Calculated properties

TiAgF6 (P-1)
functional: SevenNet-l3i5 (machine-learned potential)
mean atomic volume: 15.7 Å^3/atom
measured: volume 14.10 Å³/atom (diffraction)

ZnCd2 (Fm-3m)
functional: RPA@r2SCAN
enthalpy of formation: 0.08 eV/atom

SrRu2GeAs (I4mm), biaxial ε_∥ = +1%, (001) plane
functional: PET-OMat-S (machine-learned potential)
remark: without LO-TO splitting
ω_max(Γ): 262 1/cm

YHfZn4 (P4/mmm), on the lattice of YHfCu4
functional: DFT-PBEsol
ρ_0 × λ (∥ c): 8.477 10⁻¹⁶ Ω m²

Tl2HgSiSe4 (I-42m), at p = 0.5 GPa
functional: HLE16
theoretical minimum direct energy gap: 1.839 eV

SrNi2Si2 (I4/mmm), -3.6% (001) biaxial strain, out-of-plane dimension fixed
functional: MACE-MPA-0 (machine-learned potential)
lowest ω_opt(Γ) (< 0 if imaginary): 127.0 1/cm

Ba2LuPO6 (Fm-3m), +1.6% (001) biaxial strain, out-of-plane dimension fixed
functional: PET-MAD-S 1.6 (machine-learned potential)
remark: without LO-TO splitting
ω_max(Γ): 729 1/cm

K2Li4AsSb (Pmm2)
functional: BLYP
mean atomic volume: 27.1 Å^3/atom

Sn6Si3Ge (R3m), +0.5% uniaxial strain along [11-20]
functional: r2SCANh
mean atomic volume: 28.9 Å^3/atom

Lu2SiSe (R-3m)
functional: PET-OMAD-S (machine-learned potential)
c44: 55.23 GPa
Poisson's ratio (Voigt–Reuss–Hill average): 0.358
aggregate compressional wave velocity V_P: 3.103 km/s
S-wave velocity of the polycrystalline material: 1.458 km/s
θ_D from elastic constants: 173.7 K

KRbLaBiSe4 (P2/m)
functional: DFT-r2SCAN
relative permittivity ε_r (electronic contribution, averaged over directions): 6.100
static refractive index n(0) averaged over directions: 2.470

GeO2 (germanium(IV) oxide) (C2/m)
functional: SevenNet-0 (machine-learned potential)
mean atomic volume: 10.3 Å^3/atom
measured: GeO2 (P42/mnm): volume 9.26 Å³/atom (diffraction)

KNaS (Pnma)
functional: rev-vdW-DF2
remark: doubtful: it includes the strain energy of another functional's geometry
enthalpy of formation: -0.95 eV/atom

chalcopyrite BeGeN2, biaxial ε_∥ = +1.6%, (001) plane
functional: PBEsol on HSE06 bands + spin-orbit coupling
spherically averaged electron mobility μ_n (300 K): 705.5 cm² V⁻¹ s⁻¹
electron mobility μ_n (avg. in strained plane, T = 300 K): 864.8 cm² V⁻¹ s⁻¹
electron mobility perpendicular to the strained plane at 300 K: 386.8 cm² V⁻¹ s⁻¹
directionally averaged hole mobility at 300 K: 116.2 cm² V⁻¹ s⁻¹
in-plane averaged hole mobility μ_h (strained plane, T = 300 K): 111.3 cm² V⁻¹ s⁻¹
μ_p normal to the strained plane at 300 K: 126.1 cm² V⁻¹ s⁻¹

VAlB (Cmcm)
functional: CHGNet 0.3.0 (machine-learned potential)
mean atomic volume: 11.1 Å^3/atom

CeAg2Cd (Fm-3m)
functional: SevenNet-0 (machine-learned potential)
lowest ω_opt(Γ) (< 0 if imaginary): 69.42 1/cm

CaAuAs (P-6m2)
functional: DFT-PBEsol
mean atomic volume: 22.2 Å^3/atom

ZrTaGa (Imma)
functional: DFT-PBEsol
mean atomic volume: 18.3 Å^3/atom

LaAuZnGa2 (I-4m2)
functional: vdW-DF3-opt1
theoretical electronic band gap: 0.00 eV

cubic perovskite BaSiO3 (Pm-3m)
functional: DFT (LDA)
lowest ω_opt(Γ) (< 0 if imaginary): 182.3 1/cm
relative permittivity ε_r (electronic contribution, averaged over directions): 4.567
static refractive index n(0) averaged over directions: 2.137
birefringence (n_e − n_o): 0.000
measured: BaSiO3 (P212121): refractive index 1.67

AgCu5 (P4/mmm), -0.75% axial strain in the [110] direction
functional: EAM (force field)
lowest ω_opt(Γ) (< 0 if imaginary): 76.16 1/cm

NaIn2GaI4 (P2/m), -0.75% axial strain in the [001] direction
functional: DFT-PBEsol
mean atomic volume: 36.2 Å^3/atom

chalcopyrite cadmium germanium diphosphide, biaxial ε_∥ = -0.5%, (001) plane
functional: PBE0
lowest ω_opt(Γ) (< 0 if imaginary): 67.26 1/cm

CsHSe (P2_1/m)
functional: DFT-PBEsol
ε(0): 6.8